Simulation summary

formula & symmetry & system & experiment & functional & remark & result \\
\hline
CaPd5Si2Y & P4/mmm, No. 123 & - & - & TM & - & density of states within about 0.4 eV of the Fermi level 0.461 states/eV per atom \\
VW4Si3 & I4/mcm & - & - & r2SCAN+SOC & - & density of states within about 0.4 eV of the Fermi level 0.508 states/eV per atom \\
LaPt4Zn & Cmmm, No. 65 & - & - & optB88-vdW & - & density of states within about 0.4 eV of the Fermi level 0.431 states/eV per atom \\
V9W & P21/m, No. 11 & - & - & DFT (r2SCAN) & - & density of states within about 0.4 eV of the Fermi level 1.447 states/eV per atom \\
SnTi3 & Pm-3m, No. 221 & point defect La_Ti, 1 in 24 & - & DFT (r2SCAN) & - & density of states within about 0.4 eV of the Fermi level 1.298 states/eV per atom \\
ZnSn2 & Fm-3m & Li substituting for Zn, 1 in 8 & - & r2SCAN+SOC & doubtful & density of states within about 0.4 eV of the Fermi level 0.307 states/eV per atom \\
Co2B & I4/mcm & - & ordered moment = 0.8 μB (tetragonal CuAl2-type, for Co) & HISS & - & density of states within about 0.4 eV of the Fermi level 0.218 states/eV per atom; spin polarisation near the Fermi level -24.10 %; largest spin moment on one atom 1.669 μB \\
MgRh4Zr3 & R-3m, No. 166 & neutral point defect Mg_Rh (14-fold site), 32-atom cell & - & r2SCAN+SOC & - & density of states within about 0.4 eV of the Fermi level 0.681 states/eV per atom \\
VNbO4 & I-4m2 & - & - & MS-B86bl & - & density of states within about 0.4 eV of the Fermi level 0.378 states/eV per atom; spin polarisation near the Fermi level 90.23 %; largest spin moment on one atom 1.812 μB \\
Au4Ba2GaGe3 & P-4m2, No. 115 & - & - & hybrid DFT (HSE06) & - & density of states within about 0.4 eV of the Fermi level 0.396 states/eV per atom \\
PtTe2 & P-3m1 & - & - & DFT-PBEsol & - & density of states within about 0.4 eV of the Fermi level 0.383 states/eV per atom \\
Zn3In2Ge3N8 & Cmm2 & C substituting for N (next to 1 In and 3 Zn), 1 in 16 & - & r2SCAN+SOC & - & density of states within about 0.4 eV of the Fermi level 0.092 states/eV per atom \\